Compound	Space group	System	Method	Remark	Result	experimental value
Mo2VS4	C2/m	+1.2% uniaxial strain parallel to [001]	SevenNet-l3i5 (machine-learned potential)	-	V/N 16 A^3/atom	unstrained Mo2VS4 (C2/m): volume = 16.03 Å³/atom (diffraction)
CoPS	Pca21	-	GGA-PBEsol	doubtful: two programs disagree under PBEsol	imaginary part of the refractive index at 589 nm 2.183	-
Sn2AuSrGe	I4mm	-	PET-OMAD-S (machine-learned potential)	-	frequency of the lowest Γ-point optical mode (negative values denote imaginary frequencies) 47.42 cm⁻¹	-
BaLaMnRuO6	I-4	-	GGA-PBEsol	doubtful: a missing or small moment may come from starting with too little spin, or none	V/N 12 A^3/atom	-
ordered Cs1.5Rb0.25K0.25CuP	Cm	-	GGA-PBEsol	-	mean distance between the copper site and the 2 closest atoms 2.217 Å	-
CFN	Imm2	-	HSE06+D3	-	calculated smallest valence-to-conduction band gap at the same k-point 7.842 eV; hole effective mass m_h* harmonically averaged over directions 4.461 mₑ	-
Ga2InBSb4	R3m	-	GGA-PBEsol	-	V/N 27 A^3/atom	-
PbIn2O4	Fd-3m	-	BEEF-vdW	-	elastic stiffness constant C44 27.64 GPa; Poisson's ratio (Hill) 0.393; longitudinal sound velocity v_l (polycrystalline) 4.383 km/s; isotropic aggregate V_S 1.838 km/s; Debye temperature from elastic constants 245.3 K	-
Sn3CuCo	P63mc	-	r2SCAN meta-GGA	-	V/N 19 A^3/atom	-
LiAu2F6	P321	-	SevenNet-l3i5 (machine-learned potential)	-	formation energy -1.4 eV per atom	-
CdSr2GeN	P21/m	-	r2SCAN meta-GGA	-	frequency of the lowest Γ-point optical mode (negative values denote imaginary frequencies) 39.08 cm⁻¹	-
Al4Nb2Lu	I4/mmm	(001) biaxial strain, ε_∥ = +3%, ε_⊥ = 0	GGA-PBEsol	-	average DOS within approximately ±0.2 eV of the Fermi level 0.534 states/eV per atom; energy relative to the unstrained structure 28.40 meV atom⁻¹; mean in-plane stress (negative in compression) 7.827 GPa	-
Cd3Sn2STe4	C2/m	-	SevenNet-l3i5 (machine-learned potential)	-	V/N 29 A^3/atom	-
Zr5HfC6	P6/mmm	-	r2SCAN+D3(BJ)	-	V/N 13 A^3/atom	-
AgLiNaF6	P-31c	-	SevenNet-l3i5 (machine-learned potential)	-	frequency of the lowest Γ-point optical mode (negative values denote imaginary frequencies) 47.07 cm⁻¹	-
Ge3Bi6SbAs2	C2/m	-	GGA-PBEsol	-	formation energy 0.1 eV per atom	-